First-principles data

Q: What does an estimate of Ce³⁺'s light (r2SCAN+U ΔSCF and a learned potential's force constants, scaled to measurement) give for Ba<sub>2</sub>P<sub>2</sub>S<sub>6</sub> (P2<sub>1</sub>/c, #14)?
A: The estimated energy of Ce³⁺'s 5d-4f emission is 3.23 eV.

Q: What does an estimate of Ce³⁺'s light (r2SCAN+U ΔSCF and a learned potential's force constants, scaled to measurement) give for Ca<sub>5</sub>Si<sub>2</sub>O<sub>8</sub>(SO<sub>4</sub>) (Pnma, #62)?
A: The estimated energy of Ce³⁺'s 5d-4f emission is 3.29 eV.

Q: What does an estimate of Ce³⁺'s light (r2SCAN+U ΔSCF and a learned potential's force constants, scaled to measurement) give for YAlGeO<sub>5</sub> (Pbam, #55)?
A: The estimated energy of Ce³⁺'s 5d-4f emission is 3.02 eV.

Q: What does an estimate of Ce³⁺'s light (PBEsol ΔSCF and a learned potential's force constants, scaled to measurement) give for Ba<sub>2</sub>SiO<sub>4</sub> (Pnma, #62)?
A: The estimated energy of Ce³⁺'s 5d-4f emission is 2.22 eV.

Task: estimate the an estimate of Ce³⁺'s light (r2SCAN+U ΔSCF and a learned potential's force constants, scaled to measurement) result for Tl<sub>2</sub>LaCl<sub>5</sub> (Pnma, #62).
Answer: estimated energy of Ce³⁺'s 5d-4f emission 3.63 eV

Q: What does an estimate of Ce³⁺'s light (r2SCAN+U ΔSCF and a learned potential's force constants, scaled to measurement) give for CaAl<sub>2</sub>O<sub>4</sub> (P2<sub>1</sub>/m, #11)?
A: The estimated energy of Ce³⁺'s 5d-4f emission is 3.03 eV.

Task: estimate the an estimate of Ce³⁺'s light (r2SCAN+U ΔSCF and a learned potential's force constants, scaled to measurement) result for Ba(PF<sub>6</sub>)<sub>2</sub> (P-4m2, #115).
Answer: estimated energy of Ce³⁺'s 5d-4f emission 4.94 eV

Q: What does an estimate of Ce³⁺'s light (r2SCAN+U ΔSCF and a learned potential's force constants, scaled to measurement) give for Ba2SiSe2S2 (P21/m)?
A: The estimated energy of Ce³⁺'s 5d-4f emission is 2.97 eV.